[HSEsol] Y2RhGa6 (P-3), neutral N interstitial (N_i), 27-atom cell: density of states within about 0.4 eV of the Fermi level = 0.336 states/eV per atom
[r2SCAN+rVV10] ZrIrP (P31m), Fe substituting for Ir, 1 in 9: density of states within about 0.4 eV of the Fermi level = 0.462 states/eV per atom, spin polarisation near the Fermi level = -0.47 %, net spin moment of the cell = 2.8 μB, largest spin moment on one atom = 2.234 μB
[r2SCAN meta-GGA] Sn4Ge2STe5 (P3m1), neutral Sn vacancy (site 2 of 4), 36-atom cell, from the pure elements: formation energy = 0.69 eV
[GAM] CoPt9Cu2 (P4/mmm), neutral Pt-site vacancy (VPt) (site 4 of 4), 48-atom cell: density of states within about 0.4 eV of the Fermi level = 1.079 states/eV per atom, spin polarisation near the Fermi level = -25.16 %, net spin moment of the cell = 13.35 μB, largest spin moment on one atom = 2.203 μB
[r2SCAN+D3(BJ)-ATM] YScIn2N4 (I4/mmm), neutral N-site vacancy (VN) (next to 4 In, 1 Sc and 1 Y), 32-atom cell, from the pure elements: formation energy = 2.20 eV
[HSE06+D3(BJ)] ordered SnS1.2Se0.8 (P3m1), neutral S-site vacancy (VS) (site 5 of 6), 45-atom cell: calculated widest gap near the Fermi level = 1.312 eV, calculated gap between filled and empty levels = 1.312 eV; vs expt.: undoped SnS1.2Se0.8 (alloy, P-3m1): optical gap = 1.71 eV (300 K, piezoreflectance)
[DSH] ordered Mg0.25Cd0.75Se0.25Te0.75 (Amm2), neutral Se-site vacancy (VSe), 32-atom cell: calculated widest gap near the Fermi level = 2.259 eV, calculated gap between filled and empty levels = 2.259 eV
[HSE06 hybrid DFT] MgC2 (P42/mnm), (1 0 0) slab, 11.8 Å film: surface energy = 1.12 J/m2
[HSE12s] Ca2Cu4Si3P (P4mm), neutral Cu-site vacancy (VCu) (next to 2 P and 2 Si), 30-atom cell: density of states within about 0.4 eV of the Fermi level = 0.225 states/eV per atom
[r2SCAN meta-GGA] La6In2Al (P-62m), (10-10) slab, 7.3 Å film: mean distance to the nearest neighbour = 3.228 Å, distance between the film's outermost nuclei = 5.452 Å, shortest distance between two atoms = 3.172 Å
[HSE06 hybrid DFT] Y4Sb3S (Cmmm), neutral Y self-interstitial (Y_i), 32-atom cell: density of states within about 0.4 eV of the Fermi level = 0.296 states/eV per atom
[r2SCAN meta-GGA] Ti13Si3 (Pmm2): lattice constant a = 4.530 Å, lattice constant b = 5.803 Å, lattice constant c = 9.682 Å
[r2SCAN meta-GGA] CaYPd6 (P-6m2), neutral Y vacancy, 48-atom cell, from the pure elements: formation energy = 5.52 eV
[r2SCAN+rVV10] ZnHfN2 (P3m1), (11-20) surface, 9.7 Å film: electron affinity = 2.07 eV
[HSE06 hybrid DFT] CsLaTe2 (R-3m), (11-20) slab, 9.4 Å film: ionization energy = 4.70 eV
[r2SCAN+D3(BJ)-ATM] Fr2PdSe2 (Immm), P substituting for Se, 1 in 14: net spin moment of the cell = 1 μB, largest spin moment on one atom = 0.333 μB